Simulation summary

rVV10 predicts that ordered MoSe1.25Te0.75 (P3m1) has a hole effective mass m_h* harmonically averaged over directions of 1.208 mₑ, a modulus of rigidity (Hill average) of 29.21 GPa, a Young's modulus E in the Hill approximation of 72.34 GPa, a C11 of 142.3 GPa and a C12 of 36.32 GPa.
SevenNet-0 (machine-learned potential) predicts that ordered TiRhAs0.5P0.5 (P-4m2) has a ΔH_f of -0.90 eV per atom.
HISS gives AgIn2Sn2 (Fmm2) a DOS within ~0.4 eV of E_F of 0.381 states/eV per atom.
hybrid DFT (HSE06) gives Ga4PAs3 (Amm2) a calculated E_gap of 1.66 eV. In experiments on Ga4PAs3 (alloy, F-43m), the band gap is 1.72 eV (film, photoluminescence).
DFT (r2SCAN) gives Ca2N2Pt (I4/mmm) a ρ(300 K) of 33.6 uOhm cm.
PET-OMat-S (machine-learned potential) predicts that Hg3Mg2Zn2Se7 (P1) has a ΔH_f of -0.63 eV per atom.
DFT-PBEsol gives EuCo2P2 (I4/mmm) a DOS within ~0.2 eV of E_F of 1.092 states/eV per atom, a degree of spin polarisation around E_F of 62.39 % and a maximum spin magnetic moment on a single atom of 6.523 Bohr magnetons.
SOGGA11 gives AgMgZn2 (I-4m2) an average volume per atom of 17.6 A^3/atom.
DFT (r2SCAN) gives ClF6K (R-3) (+2.25% uniaxial strain parallel to [11-20]) a softest optical mode frequency at q = 0 (negative if unstable) of 59.94 cm⁻¹, a relative permittivity ε_r (electronic contribution, averaged over directions) of 2.454 and a mean long-wavelength refractive index of 1.567.
DFT (r2SCAN) gives A15 Nb3Sn (Pm-3n) (-1% uniaxial strain parallel to [111]) a cell length a of 5.302 angstrom, a mass density of 8.857 g/cc, a mean nearest-neighbour distance of 2.729 angstrom, a shortest Nb–X distance (X in the first shell) of 2.651 angstrom, a d_max from Nb to its first coordination shell of 3.295 angstrom and a mean strain normal to the load axis of 0.436 %. Experiment gives unstrained Nb3Sn (Cr3Si type, Pm-3n) a density of 8.92 g/cm³ (from X-ray cell, X-ray density). Experiment gives unstrained Nb3Sn (beta-W type, Pm-3n) a = 5.29 Å (75.1 at.% Nb).
PET-OMat-S (machine-learned potential) predicts that Cs2ThI2Br4 (C2/m) has a highest zone-center phonon frequency of the computed cell of 177.3 cm⁻¹ and a formation energy referenced to the P-3m1 phases of Cs2ThI6 and Cs2ThBr6 of 0.912 meV atom⁻¹.
HSEsol+SOC predicts that AsAuCsK (Ama2) has a calculated minimum vertical band gap of 1.569 eV, a hole effective mass m_h* harmonically averaged over directions of 2.146 mₑ, a modulus of rigidity (Hill average) of 6.95 GPa, a Young's modulus E in the Hill approximation of 18.70 GPa, a Poisson's ratio from the Hill-averaged bulk and shear moduli of 0.346 and an aggregate compressional wave velocity V_P of 2.279 km s⁻¹.